Calculated properties

Formula; Symmetry; Functional; Volume per atom [Å^3/atom]; measured
Ca1 Mg1 Mn3 O8; Cm; PBEsol; 10.7; -
marcasite-type ruthenium diphosphide; Pnnm; PBE; 14.9; volume = 14.42 Å³/atom (diffraction)
NiAs-type MnSb; P63/mmc; PET-OMat-S (machine-learned potential); 20.1; volume = 21.26 Å³/atom (diffraction)
NaCl-type stannous selenide; -; MS2; 26.5; volume = 27.27 Å³/atom (diffraction)
PbSn; R-3m; PBEsol; 28.4; -
Ni3Sn-type LaAl3; P63/mmc; PBEsol; 21.7; -
Au6 In1 Sn1; P4/mmm; PET-MAD-S 1.6 (machine-learned potential); 18.9; -
Al1 N4 Sc3; R-3m; PBE; 10.8; -
In2 S1 Te2; Cm; LDA; 30.4; -
TiVGe2Si2; F222; PBEsol; 13.9; -
ZrTi2O; Cmmm; PBE; 15.0; -
Al1 B1 P2; R3m; PBE; 16.2; -
Au3 Cu3 Ni2; P2/m; LDA; 12.9; -
As1 Ga6 In6 P2 Sb9; P1; PBEsol; 29.4; -
Ge1 Pd2 Sn1; Pmn2_1; PET-MAD-S 1.6 (machine-learned potential); 17.8; -
In1 O3 Sc1; R32; MACE-MPA-0 (machine-learned potential); 12.6; -